First-principles data

r2SCANh gives Hg3(BH4)2Te2 [C2] a V/N of 16.5 Å3/atom. r2SCANh gives MgCN2 [R-3m] a V/N of 10.8 Å3/atom. In experiments on Ag2SiO3 (P212121), the volume is 13.35 Å³/atom (diffraction). r2SCAN+rVV10 predicts that Ag2SiO3 [P212121] has a V/N of 13.2 Å3/atom. r2SCAN meta-GGA gives Sc2B3N5 [P21] a V/N of 10.6 Å3/atom.